Calculated properties

Calculations on ordered Cs₀.₅Rb₀.₅Au (C2/c, monoclinic) (compare: mixture) with LDA yield a DFT-LDA atomic volume of 33.67 Å³ per atom and an E_f (LDA) of -0.190 eV per atom.
With LDA, we obtain for ThIrGe (Pnma, orthorhombic) (compare: mixture) a DFT-LDA atomic volume of 19.58 Å³ per atom and an E_f (LDA) of -0.909 eV per atom.
In the lab, CsGeI3 (R3m) shows a volume of 42.79 Å³/atom (293 K, diffraction). With LDA, we obtain for CsGeI3 (R3m) (compare: elements) a DFT-LDA atomic volume of 38.34 Å³ per atom and an E_f (LDA) of -0.840 eV per atom.
Calculations on double perovskite barium lutetium tantalate (compare: mixture) with LDA yield a DFT-LDA atomic volume of 14.13 Å³ per atom and an E_f (LDA) of -3.548 eV per atom.
With LDA, we obtain for ordered PbHf₀.₅Ti₀.₅O₃ (R3m, rhombohedral) (compare: mixture) a DFT-LDA atomic volume of 12.69 Å³ per atom and an E_f (LDA) of -2.708 eV per atom.
As measured, VO (Fm-3m) has a volume of 8.74 Å³/atom (diffraction). As measured, VO (face-centred cubic, Fm-3m) has a formation enthalpy of -431.8 kJ/mol (298 K). Calculations on vanadium(II) oxide (VO) (Pmmn, orthorhombic) (compare: mixture) with LDA yield a DFT-LDA atomic volume of 8.57 Å³ per atom, an E_f (LDA) of -1.952 eV per atom and a LDA max. site moment of 1.21 μ_B.
With LDA, we obtain for tetragonal RbCrF3 perovskite (I4/mcm) (compare: mixture) a DFT-LDA atomic volume of 13.93 Å³ per atom, an E_f (LDA) of -2.577 eV per atom and a LDA max. site moment of 2.98 μ_B.
With LDA, we obtain for ZrOsP (P6̄2m, hexagonal) (compare: mixture) a DFT-LDA atomic volume of 14.83 Å³ per atom and an E_f (LDA) of -1.024 eV per atom.
When BeAl2O4 (Pnma) is measured, the volume is 8.14 Å³/atom (diffraction) and the formation enthalpy is -2301 kJ/mol (298 K, Kubaschewski's thermochemical tables). With LDA, we obtain for beryllium aluminium oxide (BeAl₂O₄) (Fd3̄m, cubic) (compare: structure) a DFT-LDA atomic volume of 7.93 Å³ per atom and an E_f (LDA) of -3.287 eV per atom.
Calculations on lithium strontium vanadate (LiSrVO₄) (P2₁/c, monoclinic) (compare: mixture) with LDA yield a DFT-LDA atomic volume of 12.77 Å³ per atom and an E_f (LDA) of -2.947 eV per atom.
In experiments on NiBi3 (Pnma), the formation enthalpy is -8.001 kJ/mol (298.15 K, solution calorimetry in liquid Bi). With LDA, we obtain for NiBi₃ (Pnma, orthorhombic) (compare: mixture) a DFT-LDA atomic volume of 24.74 Å³ per atom and an E_f (LDA) of -0.054 eV per atom.
Calculations on Zr₅Sb₃ (P6₃/mcm, hexagonal) (compare: elements) with LDA yield a DFT-LDA atomic volume of 21.38 Å³ per atom, an E_f (LDA) of -0.754 eV per atom and a LDA max. site moment of 0.00 μ_B.
With LDA, we obtain for PmSmN₂ (R3̄m, rhombohedral) (compare: mixture) (remark: 4f levels left out) a DFT-LDA atomic volume of 15.60 Å³ per atom and an E_f (LDA) of -1.733 eV per atom.
With LDA, we obtain for CuAl2-type iron digermanide (compare: elements) a DFT-LDA atomic volume of 13.34 Å³ per atom, an E_f (LDA) of -0.128 eV per atom and a LDA max. site moment of 1.15 μ_B.
Calculations on Ra₂AcAgCu₂O₇ (Pmmm, orthorhombic) (compare: unasked) with LDA yield a DFT-LDA atomic volume of 14.31 Å³ per atom, an E_f (LDA) of -1.939 eV per atom and a LDA max. site moment of 0.00 μ_B.
Calculations on Cs₂Si₂S₅ (I4̄2m, tetragonal) (compare: structure) with LDA yield a DFT-LDA atomic volume of 28.45 Å³ per atom and an E_f (LDA) of -1.052 eV per atom.
With LDA, we obtain for HgB₂S₄ (I4̄, tetragonal) (compare: mixture) a DFT-LDA atomic volume of 16.39 Å³ per atom and an E_f (LDA) of -0.366 eV per atom.
Calculations on Ca₂BiF₇ (Imm2, orthorhombic) (compare: mixture) with LDA yield a DFT-LDA atomic volume of 12.15 Å³ per atom and an E_f (LDA) of -3.542 eV per atom.
Experimentally, Ba3Nb2O8 (R-3m) has a volume of 17.29 Å³/atom (diffraction). Calculations on palmierite-type Ba₃Nb₂O₈ (compare: mixture) with LDA yield a DFT-LDA atomic volume of 16.37 Å³ per atom and an E_f (LDA) of -3.189 eV per atom.
Calculations on U₂Co₅B₄ (Fmmm, orthorhombic) (compare: mixture) with LDA yield a DFT-LDA atomic volume of 10.48 Å³ per atom, an E_f (LDA) of -0.423 eV per atom and a LDA max. site moment of 0.79 μ_B.
In experiments on Cs2Mn3Te4 (Ibam), the volume is 35.18 Å³/atom (108 K, diffraction). Calculations on Cs₂Mn₃Te₄ (Ibam, orthorhombic) (compare: mixture) with LDA yield a DFT-LDA atomic volume of 30.01 Å³ per atom, an E_f (LDA) of -0.389 eV per atom and a LDA max. site moment of 3.64 μ_B.
Calculations on Hf3Ta2Ge3C (P63/mcm) (compare: elements) with LDA yield a DFT-LDA atomic volume of 15.40 Å³ per atom and an E_f (LDA) of -0.822 eV per atom.
With LDA, we obtain for Ca₂(OH)₄·3H₂O (C2, monoclinic) (compare: mixture) a DFT-LDA atomic volume of 8.19 Å³ per atom and an E_f (LDA) of -1.750 eV per atom.
As measured, ScRh3B (Pm-3m) has a volume of 13.56 Å³/atom (diffraction). Calculations on cubic perovskite ScRh₃B (compare: mixture) with LDA yield a DFT-LDA atomic volume of 13.17 Å³ per atom and an E_f (LDA) of -0.762 eV per atom.
With LDA, we obtain for Li4ZnF6 (C2) (compare: mixture) a DFT-LDA atomic volume of 8.72 Å³ per atom and an E_f (LDA) of -2.968 eV per atom.
With LDA, we obtain for Ni₇In₂Si₈O₂₆ (P1, triclinic) (compare: mixture) a DFT-LDA atomic volume of 9.76 Å³ per atom, an E_f (LDA) of -2.138 eV per atom and a LDA max. site moment of 1.53 μ_B.
With LDA, we obtain for NaLi2Ba3F9 (P63/mmc) (compare: mixture) a DFT-LDA atomic volume of 12.38 Å³ per atom and an E_f (LDA) of -3.689 eV per atom.
Calculations on HoNi2Ge2 (I4/mmm) (compare: elements) with LDA (remark: 4f levels left out) yield a DFT-LDA atomic volume of 14.97 Å³ per atom and an E_f (LDA) of -0.765 eV per atom.
With LDA, we obtain for double perovskite Ba₂ScNbO₆ (compare: mixture) a DFT-LDA atomic volume of 13.37 Å³ per atom and an E_f (LDA) of -3.509 eV per atom.
With LDA, we obtain for Na₂LiAlH₆ (Fm3̄m, cubic) (compare: elements) a DFT-LDA atomic volume of 9.19 Å³ per atom and an E_f (LDA) of -0.337 eV per atom.
With LDA, we obtain for ScMgIn (P3m1, trigonal) (compare: mixture) a DFT-LDA atomic volume of 20.70 Å³ per atom and an E_f (LDA) of -0.347 eV per atom.
With LDA, we obtain for Ba2SrV2O8 (R-3m) (compare: mixture) a DFT-LDA atomic volume of 14.46 Å³ per atom and an E_f (LDA) of -3.172 eV per atom.